DFT results

When Li$_2$NbO$_2$ (C2/m, no. 12) is calculated with rSCAN (remark: doubtful: it includes the strain energy of another functional's geometry), the E$_{form}$ is -1.90 eV per atom.

When sodium yttrium sulfide (NaYS$_2$) (R-3m, no. 166) is calculated with MACE-MPA-0+D3(BJ) (machine-learned potential), the E$_{form}$ is -2.00 eV per atom.

We ran r2SCAN+rVV10 on karrooite (magnesium dititanate) (Cmcm, no. 63) (remark: doubtful: it includes the strain energy of another functional's geometry) and found that its E$_{form}$ is -3.36 eV per atom. As measured, it has a formation enthalpy of -2509 kJ/mol (298 K, NIST-JANAF thermochemical tables).

We ran r2SCAN on Mo$_2$Ga$_3$ (P4/m, no. 83) and found that its E$_{form}$ is -0.03 eV per atom.

When Zr$_3$AlN (Cmcm, no. 63) is calculated with optB88-vdW (remark: doubtful: it includes the strain energy of another functional's geometry), the E$_{form}$ is -1.16 eV per atom.

When LuTaCl$_8$ (P2, no. 3) is calculated with PET-OMAD-S (machine-learned potential) (remark: doubtful: it includes the strain energy of another functional's geometry), the E$_{form}$ is -1.54 eV per atom.

We ran SCAN on Sc4GaN5 (R-3m) (remark: doubtful: it includes the strain energy of another functional's geometry) and found that its E$_{form}$ is -1.80 eV per atom.

We ran WC on MnGa$_4$ (Im-3m, no. 229) (remark: doubtful: it includes the strain energy of another functional's geometry) and found that its E$_{form}$ is -0.18 eV per atom.

When V$_2$FeSi (Fm-3m, no. 225) is calculated with PBEsol (remark: not the ground state), the E$_{form}$ is -0.28 eV per atom.

When Ta3W2N5 (Amm2) is calculated with r2SCAN, the E$_{form}$ is -0.87 eV per atom.

When ordered Sn$_{0.5}$Si$_{0.5}$O$_2$ (Imm2, no. 44) is calculated with TPSS, the E$_{form}$ is -2.11 eV per atom.

When Mn2FeTa2O8 (C2/c) is calculated with PBE+U, the E$_{form}$ is -2.69 eV per atom.

When yttrium scandate (YScO$_3$) (R3c, no. 161) is calculated with PBE (remark: doubtful: it includes the strain energy of another functional's geometry), the E$_{form}$ is -3.54 eV per atom.

We ran PW91 on a free-standing 2D crystal of ordered VSe$_{1.5}$S$_{0.5}$ (remark: doubtful: it includes the strain energy of another functional's geometry) and found that its E$_{form}$ is -0.75 eV per atom.

When Cd4SSe3 (Pmmm) is calculated with PET-MAD-S 1.6 (machine-learned potential), the E$_{form}$ is -0.68 eV per atom.

When ordered Sn$_{1.5}$Ge$_{0.5}$C (Cmc2$_1$, no. 36) is calculated with revPBE+D3(BJ) (remark: doubtful: it includes the strain energy of another functional's geometry), the E$_{form}$ is 0.62 eV per atom.

When Al$_4$Ga$_3$P$_5$As$_2$ (R3m, no. 160) is calculated with PBEsol, the E$_{form}$ is -0.47 eV per atom.

We ran LDA on HfZr$_2$VN$_4$ (P4mm, no. 99) (remark: doubtful: it includes the strain energy of another functional's geometry) and found that its E$_{form}$ is -2.15 eV per atom.

We ran PBEsol on ordered Ga$_{0.2}$Al$_{0.8}$P$_{0.2}$As$_{0.8}$ (R3m, no. 160) (remark: doubtful: it includes the strain energy of another functional's geometry) and found that its E$_{form}$ is -0.43 eV per atom.

When In$_6$N$_5$P (P3m1, no. 156) is calculated with PBE+D3 (remark: doubtful: it includes the strain energy of another functional's geometry), the E$_{form}$ is 0.07 eV per atom.

When TaHg$_3$ (Pm-3m, no. 221) is calculated with PBE, the E$_{form}$ is 0.44 eV per atom.

When Ga5As4Sb (R3m) is calculated with PBEsol, the E$_{form}$ is -0.24 eV per atom.

When AuCuPtSn (F-43m, no. 216) is calculated with PBE, the E$_{form}$ is -0.12 eV per atom.

When NaLiAs2F12 (R-3m) is calculated with r2SCAN (remark: doubtful: it includes the strain energy of another functional's geometry), the E$_{form}$ is -2.56 eV per atom.